Simulation summary

## monoclinic TlSr2YBr8 (space group P2/m, No. 10)
HSE06 results
theoretical minimum direct energy gap: 4.41 eV
theoretical band gap with SOC: 4.29 eV
theoretical SOC-corrected minimum direct gap: 4.36 eV

## monoclinic CsAg2CuS2 (space group C2/m, No. 12)
HSE06 results
theoretical minimum direct energy gap: 3.16 eV
theoretical band gap with SOC: 2.63 eV

## K3EuSi2O7 (space group P63/mmc)
HSE06 results
theoretical minimum direct energy gap: 3.51 eV

## tetragonal Ba3SrF8 (space group I4/mmm, No. 139)
HSE06 results
theoretical minimum direct energy gap: 8.83 eV
theoretical band gap with SOC: 8.66 eV

## tetragonal CaSO4 (anhydrous calcium sulfate) (space group I41/amd, No. 141)
HSE06 results
theoretical minimum direct energy gap: 8.03 eV
theoretical band gap with SOC: 8.03 eV

## triclinic C9H13Cl2N3O4PtS (space group P-1, No. 2)
HSE06 results
theoretical minimum direct energy gap: 2.65 eV
theoretical band gap with SOC: 2.61 eV
theoretical SOC-corrected minimum direct gap: 2.62 eV

## Ba2BeH6 (space group P-3m1)
HSE06 results
theoretical minimum direct energy gap: 3.51 eV
theoretical band gap with SOC: 3.01 eV

## monoclinic (H3O)K(HSO4)2 (space group P21/c, No. 14)
HSE06 results
theoretical minimum direct energy gap: 7.54 eV
theoretical band gap with SOC: 7.54 eV

## BaIrSbO6 (space group P312)
HSE06 results
theoretical minimum direct energy gap: 1.77 eV

## BiGaO2S (space group P4mm)
r²SCAN results
theoretical minimum direct energy gap: 2.74 eV
theoretical band gap with SOC: 1.73 eV

## rhombohedral DyHI2 (space group R3m, No. 160)
r2SCAN+rVV10 results
remark: 4f levels left out
theoretical minimum direct energy gap: 3.56 eV
theoretical band gap with SOC: 3.03 eV
theoretical SOC-corrected minimum direct gap: 3.38 eV

## rhombohedral FrPaBr6 (space group R-3m, No. 166)
HSE06 results
theoretical minimum direct energy gap: 3.35 eV
theoretical band gap with SOC: 3.09 eV
theoretical SOC-corrected minimum direct gap: 3.09 eV

## orthorhombic Cs2VO(P2O7) (space group Pnma, No. 62)
HSE06 results
theoretical minimum direct energy gap: 4.40 eV

## beta-yttrium(III) fluoride
HSE06 results
theoretical minimum direct energy gap: 10.26 eV
theoretical band gap with SOC: 10.26 eV

## rhombohedral ScAlO3 (scandium orthoaluminate) (space group R-3, No. 148)
r²SCAN results
theoretical minimum direct energy gap: 5.12 eV

## tetragonal Mg2SiO4 (dimagnesium silicate) (space group I-42d, No. 122)
HSE06 results
theoretical minimum direct energy gap: 6.44 eV
theoretical band gap with SOC: 6.39 eV
expt.: Mg2SiO4 (forsterite, Pnma): band gap = 8.7 eV (300 K, normal-incidence specular reflectance); Mg2SiO4 (forsterite, olivine, Pnma): band gap = 8.8 eV (approximate)

## tetragonal CuMg4O5 (space group I4/mmm, No. 139)
HSE06 results
theoretical minimum direct energy gap: 2.02 eV

## WMo3Se2S6 (space group P3m1)
HSE06 results
theoretical minimum direct energy gap: 1.26 eV
theoretical band gap with SOC: 1.12 eV
theoretical SOC-corrected minimum direct gap: 1.12 eV

## monoclinic KFeHfS3 (space group P21/m, No. 11)
HSE06 results
theoretical minimum direct energy gap: 1.17 eV
theoretical band gap with SOC: 1.07 eV

## orthorhombic Ca4NF5 (space group Immm, No. 71)
HSE06 results
theoretical minimum direct energy gap: 3.57 eV
theoretical band gap with SOC: 3.57 eV

## monoclinic Cd(NH3)2I2 (space group C2/m, No. 12)
HSE06 results
theoretical minimum direct energy gap: 3.88 eV
theoretical band gap with SOC: 3.75 eV
theoretical SOC-corrected minimum direct gap: 3.75 eV

## Sr(N3)Br (space group P21/m)
HSE06 results
theoretical minimum direct energy gap: 5.22 eV
theoretical band gap with SOC: 5.07 eV
theoretical SOC-corrected minimum direct gap: 5.08 eV

## orthorhombic Cs2WS4 (cesium tetrathiotungstate) (space group Pnma, No. 62)
r2SCAN+rVV10 results
theoretical minimum direct energy gap: 2.40 eV
theoretical band gap with SOC: 2.39 eV

## triclinic C14H12F2N4S2 (space group P-1, No. 2)
HSE06 results
theoretical minimum direct energy gap: 3.83 eV
theoretical band gap with SOC: 3.81 eV

## tetragonal K3Hg2Cl2F5 (space group I4/mmm, No. 139)
r²SCAN results
theoretical minimum direct energy gap: 3.13 eV
theoretical band gap with SOC: 1.87 eV

## cubic ZnCoFe4O8 (space group F-43m, No. 216)
GW (G₀W₀@HSE06) results
theoretical minimum direct energy gap: 3.61 eV
theoretical band gap with SOC: 2.58 eV
absolute energy difference between the majority- and minority-spin VBMs: 1.03 eV
absolute energy difference between the majority- and minority-spin CBMs: 1.81 eV
Z_VBM: 0.75
quasiparticle residue at the bottom of the conduction band: 0.74
expt.: ZnCoFe4O8 (alloy, Fd-3m): band gap = 1.31 eV (diffuse reflectance)

## monoclinic Na3Sm2DySe6 (space group C2/m, No. 12)
r2SCAN+rVV10 results
remark: 4f levels left out
theoretical minimum direct energy gap: 2.55 eV

## monoclinic ReO2F3 (rhenium dioxytrifluoride) (space group P21/c, No. 14)
r2SCAN+rVV10 results
theoretical minimum direct energy gap: 4.10 eV
theoretical band gap with SOC: 3.94 eV

## C2H5CuINS (space group P31c)
r2SCAN+rVV10 results
theoretical minimum direct energy gap: 1.67 eV
theoretical band gap with SOC: 1.60 eV

## monoclinic Rb2Na2CeS4 (space group C2/m, No. 12)
HSE06 results
theoretical minimum direct energy gap: 2.31 eV
theoretical band gap with SOC: 2.06 eV
theoretical SOC-corrected minimum direct gap: 2.22 eV

## orthorhombic CaY2F8 (space group Fmm2, No. 42)
HSE06 results
theoretical minimum direct energy gap: 9.52 eV
theoretical band gap with SOC: 9.50 eV

## K4PbO4 (space group P-1)
r²SCAN results
theoretical minimum direct energy gap: 2.24 eV
theoretical band gap with SOC: 2.25 eV